| formula | symmetry | system | theory | remark | result | measured |
|---|---|---|---|---|---|---|
| SnSb2Te4 | - | 2D sheet, isotropic in-plane strain of +1% | DFT (PBEsol) | - | strain energy 1.158 meV per atom; mean in-plane stress (σ_xx + σ_yy)/2 (negative in compression) 1.014 N/m | - |
| tantalum disulphide | R-3m, no. 166 | - | r2SCAN+rVV10 | - | average volume per atom 20 A^3/atom | TaS2 (Fmm2): volume = 35.06 Å³/atom (diffraction) |
| Hf3CN2 | I4/mmm, no. 139 | - | MACE-MPA-0 (machine-learned potential) | - | formation energy from the elements -1.6 eV per atom | - |
| ordered PbSn0.5Ge0.5 | P-4m2, no. 115 | under uniaxial strain of -2% in the [110] direction | r2SCAN meta-GGA | - | avg. transverse strain ε_T 0.772 % | - |
| Ga2Al2N2AsP | P2, no. 3 | biaxially strained by +1.5% in the (001) plane | DFT (PBE) | - | computed energy gap 0.0 eV | - |
| sodium manganese oxide Na6MnO5 | I4mm, no. 107 | - | r2SCAN meta-GGA | - | computed E_CBM − E_VBM over the mesh k-points only (may exceed the true E_g, taken as 0 if below 0.1 eV) 1.24 eV | - |
| Ir2TlPb2 intermetallic | P-3m1, no. 164 | - | DFT (PBEsol) | - | average volume per atom 21 A^3/atom | - |
| In5GaAs6 | P-4m2 | - | SCAN | - | computed energy gap 0.0 eV | - |
| ordered In0.5Ga0.5As0.5Sb0.5 | Pmm2, no. 25 | biaxially strained by -0.8% in the (100) plane | DFT (PBE) | - | average volume per atom 30 A^3/atom | - |
| GaBSb2 | R3m, no. 160 | in the InBSb2 lattice | r2SCAN+D3(BJ) | - | DOS within ~0.2 eV of E_F 0.048 states/eV per atom | - |
| PdVGeSi | Pm, no. 6 | - | PET-OMat-S (machine-learned potential) | - | lowest zone-center optical phonon frequency (negative if imaginary) 104.9 cm-1 | - |
| ZrSi4C5 | R3m | - | GFN1-xTB (tight binding) | - | m_e* 2.20 mₑ | - |
| indium gallium oxide InGaO3 | Cm, no. 8 | biaxially strained by +3% in the (100) plane | DFT (PBE) | - | strain energy 10.73 meV per atom; ⟨σ_∥⟩ (tension positive) 4.305 GPa | - |
| Ca5OSe4 | I4/mmm, no. 139 | at 4 GPa | DFT (PBEsol) | - | computed energy gap 1.5 eV | - |
| MoP | P-6m2 | - | DFT (PBE) | - | formation energy from the elements -0.7 eV per atom | - |
| Na2LiFeF6 | P-3m1 | - | r2SCAN meta-GGA | doubtful | m_e* 8.75 mₑ | - |